Simulation summary

| Compound | Space group | System | Method | Remark | Result | measured |
|---|---|---|---|---|---|---|
| MoSe2 | - | sheet, +1% biaxial strain in its plane | r²SCAN+rVV10 | - | electron affinity (EA) 4.0 eV | - |
| Pb3ZrSn2O9 | P4/mmm | - | LDA | - | ρ_calc 9.005 g/cc; mean NN distance 2.190 Å; unit-cell edge length a 4.077 Å; unit-cell edge length c 12.14 Å; average Sn-site bond length (6 nearest neighbors) 2.028 Å | - |
| rocksalt CaS | - | -1.5% biaxial strain in the (001) plane | PBE | - | calculated band-gap energy 2.3 eV | unstrained CaS (Fm-3m): band gap = 4.4 eV |
| α-quartz SiO2 | P3221 | - | MACE-MPA-0 (machine-learned potential) | - | volume 13 Å³/atom | volume = 12.56 Å³/atom (diffraction) |
| ordered MoSe1.5Te0.5 | P-3m1 | - | PBE+D3(BJ) | - | calculated band-gap energy 0.3 eV | MoSe1.5Te0.5 (alloy, P63/mmc): optical gap = 1.42 eV (1 layer, photoluminescence peak) |
| Hg3Zn3SSe5 | P3m1 | - | PBE | doubtful: it includes the strain energy of another functional's geometry | ΔHf -0.4 eV/atom | - |
| CuBr | P63/mmc | - | PBEsol | - | volume 21 Å³/atom | CuBr (F-43m): volume = 23.03 Å³/atom (diffraction) |
| TiO2-II | Pbcn | +0.8% uniaxial strain along [001] | optB88-vdW | - | volume 10 Å³/atom | unstrained TiO2 (P42/mnm): volume = 10.41 Å³/atom (diffraction) |
| wurtzite GaN | P63mc | +1% biaxial strain in the (0001) plane | PBEsol | - | orientationally averaged effective hole mass (harmonic average) 0.397 m_e; elastic strain energy 2.880 meV per atom; direction-averaged in-plane stress σip (positive for tension) 4.138 GPa | unstrained GaN (hexagonal, P63mc): hole mass = 0.6 m_e (298 K) |
| ZrVH4 | R-3m | - | PBE | - | volume 8 Å³/atom | - |
| SnPb3Se2Te2 | C2/m | - | PBE | doubtful | me* 0.11 m_e | - |
| VSeTe | - | sheet, +3% uniaxial strain in its plane, at right angles to a shortest lattice vector, other dimensions held | PBEsol | doubtful | work function 5.3 eV | - |
| ordered AlAs0.5P0.5 | P3m1 | -1.5% biaxial strain in the (10-10) plane | GW (G0W0 from PBE) | - | calculated band-gap energy 2.2 eV | - |
| Mo2GaC MAX phase | - | - | PBEsol | - | density of states within about 0.2 eV of the Fermi energy 0.558 states/eV per atom | - |
| PdAg3 | Pnnm | - | PET-OMat-S (machine-learned potential) | - | volume 17 Å³/atom | - |
| Co2ZrSi2 | I4/mmm | -1% biaxial strain in the (110) plane | PBE | - | ε⊥ (normal to the (110) plane) 0.610 % | - |
| Ca2AlTaO6 | I4/m | at 8 GPa | MACE-MPA-0 (machine-learned potential) | - | volume 11 Å³/atom | - |
| tetragonal BaO2 | - | +1% uniaxial strain along [100] | optB88-vdW | - | volume 17 Å³/atom | unstrained BaO2 (I4/mmm): volume = 16.33 Å³/atom (diffraction) |
| BaTiNi2Sb2 | R3m | -1% uniaxial strain along [0001] | PBEsol | - | density of states within about 0.2 eV of the Fermi energy 0.398 states/eV per atom; elastic strain energy 0.640 meV per atom; uniaxial stress (+ tensile, − compressive) -0.788 GPa | - |
| Pb2MgS3 | P-3m1 | - | PET-MAD-S 1.6 (machine-learned potential) | - | bulk modulus B 62 GPa | - |
| Ru3Cu2 | P-3m1 | - | PBEsol | doubtful: it includes the strain energy of another functional's geometry | ΔHf 0.9 eV/atom | - |
| Zr3Ge3N8 | R-3m | - | PBEsol | - | bulk modulus B 206 GPa | - |
| TiFe5Co6 | P2/m | +2.25% shear strain between [001] and [010] | LDA | - | mean NN distance 2.372 Å; shortest Fe–X distance (X in the first shell) 2.357 Å; maximum first-shell bond length around iron 2.848 Å | - |
| TiNbCSi | R3m | - | PBE | - | density of states within about 0.2 eV of the Fermi energy 0.583 states/eV per atom; average electron speed at the Fermi level 4.265 10⁵ m/s | - |
| SnHfSiO6 | P2 | - | revPBE | - | volume 21 Å³/atom | - |
| ordered Ba0.5Sr0.5MnO3 | Fm-3m | - | PET-OMat-S (machine-learned potential) | not the ground state | volume 12 Å³/atom | - |
| MgNb3 | Pm-3m | - | r²SCAN | doubtful: it includes the strain energy of another functional's geometry | ΔHf 0.3 eV/atom | - |
| rock-salt SrS | Fm-3m | - | TPSS | - | orientationally averaged effective hole mass (harmonic average) 0.542 m_e | - |
| CdSrHg2 | Fm-3m | - | r²SCAN | - | calculated band-gap energy 0.0 eV | - |
| ZrO2 | P42/nmc | - | PBE | - | me* 0.81 m_e | - |
| NbMo3 | C2/m | R-3m order | PBEsol | - | calculated band-gap energy 0.0 eV | - |
| ZrSi2O6 | C222 | - | HSE06@PBE | - | calculated band-gap energy 6.8 eV | - |